Calculations on Li2PbPH (space group Cmcm) with DFT-r2SCAN yield an average volume per atom of 16 Å³/atom.
Measurements on NbPO5 (P4/n) find a volume of 11.97 Å³/atom (diffraction). Calculations on NbPO5 (space group P4/nmm) with PET-MAD-S 1.6 (machine-learned potential) yield an average volume per atom of 12 Å³/atom.
Calculations on BiS (space group P-3m1) with r²SCAN+D3(BJ) yield an average volume per atom of 28 Å³/atom.
With DFT-r2SCAN, we obtain for FeCoNi2 (space group I4/mmm) (+2.4% biaxial strain in the (001) plane) an average volume per atom of 11 Å³/atom.